Calculated properties

[HSE] Th7CeO16 (space group No. 225): volume = 14 Å³/atom
[GGA-PBEsol] TlBi2 (space group P6/mmm): volume = 31 Å³/atom
[r²SCAN] SnPd2Mg (space group No. 225): volume = 17 Å³/atom
[r²SCAN] Ta8WRe3Au12 (space group P4mm): volume = 17 Å³/atom
[r2SCAN+U] WV2O8 (space group No. 19): volume = 14 Å³/atom
[r²SCAN] PtNiMg2Ca8 (space group No. 89): volume = 31 Å³/atom
[r²SCAN] Mg10Cr3S13 (space group R3): volume = 17 Å³/atom
[HSE] BeZn2Se2Br2 (space group No. 115): volume = 34 Å³/atom
[r2SCAN+U] Fe2Pt2O7 (space group P-1): volume = 11 Å³/atom
[r2SCAN+rVV10] BiAsSe3 (space group No. 62): volume = 27 Å³/atom
[r²SCAN] rock-salt magnesium monosulfide: volume = 18 Å³/atom [expt.: volume 17.61 Å³/atom (diffraction)]
[r²SCAN] In2SnO5 (space group Cmcm): volume = 14 Å³/atom
[r2SCAN+U] TiCoMg30O32 (space group No. 123): volume = 9 Å³/atom
[r2SCAN+U] Cu6Cs4O5 (space group No. 157): volume = 24 Å³/atom
[r2SCAN+U] YBiNi2O7 (space group Imma): volume = 11 Å³/atom
[r2SCAN+rVV10] ZrLa2Se5 (space group No. 62): volume = 25 Å³/atom